- HfPd₅Al in No. 123: r²SCAN lattice parameter a 4.009 Å, lattice parameter c 6.924 Å
- AlPS₄ in No. 12, neutral S vacancy defect (3-fold site), 48 atoms/cell: HISS calculated maximum gap around the Fermi energy 3.192 eV, calculated E_gap (HOMO-LUMO) 3.192 eV
- Pd₂AgSn₂ in No. 164: MGGAC DOS within ~0.4 eV of EF 0.304 states/eV per atom
- Sr2Mn2SnO8 in C2/m, (110) surface, 5.2 Å film: PBEsol CBM depth below vacuum 3.4 eV
- Ca2NbN3 in C2/c: TPSS formation energy -1.2 eV/atom
- stannite-type Cu₂CdSnSe₄: LDA calculated maximum gap around the Fermi energy 0.411 eV, calculated E_gap (HOMO-LUMO) 0.000 eV; vs lab value: band gap = 0.9 eV
- Sr₂Ni₄MgZn₅ in No. 65: PBEsol bulk modulus 83 GPa
- (110)-oriented SrGaN surface in No. 129, 10.7 Å thick: PBEsol specific surface energy 0.5 J m-2
- 6R-TaS₂, As substituting for Ta (site 2 of 2), 1 out of 8: rev-vdW-DF2 DOS within ~0.4 eV of EF 0.371 states/eV per atom
- Cd₂ZnS₂Te in No. 156, In substituting for Cd (site 4 of 4), 6.25% In doping: HSE06 (remark: doubtful) calculated maximum gap around the Fermi energy 0.779 eV
- Ti3C in Immm, (100) surface, 9.1 Å film: HSE06 vacuum work function 3.1 eV
- V₂In in No. 139: HSE12s DOS within ~0.2 eV of EF 0.453 states/eV per atom, mean magnitude of the group velocity on the Fermi surface 5.371 10⁵ m/s
- Sr₃Bi₂ in No. 148, Te substituting for Bi, 16.7% Te doping: SCAN+rVV10 calculated E_gap (HOMO-LUMO) 0.000 eV
- ordered PtSe₀.₂₅S₁.₇₅ in No. 6: TM (remark: doubtful) conduction-band effective mass 0.57 m₀
- MgTe in No. 36: evGW@r2SCAN calculated band-gap energy 4.3 eV; vs lab value: MgTe (phase not stated): band gap = 3.49 eV
- Sn₃PtS₈ in No. 166, neutral Pt on the S site (next to 3 Sn), 24-atom supercell, referenced to the pure elements: r2SCAN+rVV10 (remark: doubtful: it includes the strain energy of another functional's geometry) formation energy E_f 1.6 eV
- (010)-oriented PtAu₄Ag surface in No. 36, 14.8 Å thick: LDA vacuum work function 5.4 eV
- NaBaIrH₆ in No. 216, neutral Ba vacancy defect, 72 atoms/cell: SCAN+rVV10 net spin magnetization integrated over the cell 2 μ_B, largest on-site spin moment 0.309 μ_B
- (11-20)-oriented Sc₃HfPd₄ surface in No. 166, 9.3 Å thick: HSE06 vacuum work function 3.5 eV
- Al₂SiTe in No. 122: r²SCAN harmonic mean of the directional hole effective masses 0.271 m₀
- (100)-oriented Ag₅F₃Br₂ surface in No. 12, 20.6 Å thick: PBEsol average nearest-neighbor distance 2.441 Å, film thickness measured between the outermost atomic centers 19.00 Å, minimum interatomic distance 2.259 Å
- (110)-oriented Y₂ZnAl surface in No. 225, 12.6 Å thick: vdW-DF-C09 DOS within ~0.2 eV of EF 0.975 states/eV per atom
- (110)-oriented TiTa₂ surface in No. 139, 13.9 Å thick: vdW-DF-C09 vacuum work function 4.3 eV
- cubic perovskite BaMoO₃, Te substituting for Mo, 1 out of 8: r²SCAN (remark: doubtful: the cell's symmetry or starting geometry may have kept it from a lower structure) doped-site bond distance d_avg, averaged over the 6 nearest neighbours 2.097 Å
- WTe₂ in No. 187, 2D sheet, thickness of 3 layers: r2SCAN+rVV10 cleavage energy 0.4 J m-2
- Mg₅AgZn₂ in No. 69, neutral O in an interstitial position, 32-atom supercell, referenced to the pure elements: MACE-MPA-0 (machine-learned potential) formation energy E_f -3.9 eV
- Ta2Co3Au2 in R-3m, neutral Co interstitial, 28-atom cell: PBEsol+DMFT maximum PM-phase persistent d-shell moment 0.644 μ_B, largest instantaneous d-electron local moment 1.535 μ_B
- (110)-oriented Nb₅Mn₄Ru surface in No. 123, 4.3 Å thick: r²SCAN (remark: doubtful) specific surface energy 2.1 J m-2
- Ba₂WO₅ in No. 62, Mo substituting for W, 1 out of 4: M05-2X calculated maximum gap around the Fermi energy 7.108 eV, calculated E_gap (HOMO-LUMO) 7.108 eV; vs lab value: undoped Ba2WO5 (Pnma): band gap = 3.9 eV (powder, UV-vis diffuse reflectance)
- La₄Pt₃Au in No. 25, neutral Au on the Pt site (site 3 of 3), 32 atoms/cell: r²SCAN mean radial displacement of the defect's first coordination shell (positive outward) 0.053 Å, maximum host-atom displacement 0.090 Å
- MnS₆F₂ in No. 12, 2D sheet, thickness of 2 layers: LDA (remark: not the ground state) CBM depth below vacuum 4.4 eV
- LiMgWPd₉ in No. 139: HSE06 mean atomic volume 15 Å³ per atom